Benchmark for pyrochlore Nd2Sn2O7

Highest zone-center phonon (calculated without LO-TO splitting). Calculations give 725 cm⁻¹ with r²SCANh and 708 cm⁻¹ with r²SCAN. Experiment gives 720 cm⁻¹ (Raman).